[HSE] silver tetrachlorogallate (AgGaCl4) (P-42c, No. 112): volume = 32.9 Å³ per atom
[r2SCAN+rVV10] Rb2AgPbBiTe4 (P3m1, No. 156): density = 6.14 g/cm³, energy above competing phases = 14 meV/atom, cohesive energy = 2.94 eV/atom, states at Fermi level = 0.01 per eV per atom
[r2SCAN+rVV10] Ga2GeSiSe2 (R-3m), (01-12) surface: surface energy = 0.88 J/m²
[r²SCAN] TiCuZn2 (P4/mmm, No. 123): magnetic moment = 0.00 μB per atom
[r²SCAN] Sr3Ca3CuNi4O15 (R3): formation energy = -1.99 eV per atom
[r²SCAN] Na3AuO2 (Ibam, No. 72): volume = 14.5 Å³ per atom; vs experimental value: Na3AuO2 (P42/mnm): volume = 17.97 Å³/atom (diffraction)
[r²SCAN] KNa13Ra7Ba14Hg7As14S14 (P3): volume = 32.4 Å³ per atom
[r2SCAN+rVV10] Pb13TcS14 (R-3, No. 148) (remark: the magnetic order is undecided): magnetic moment = 0.08 μB per atom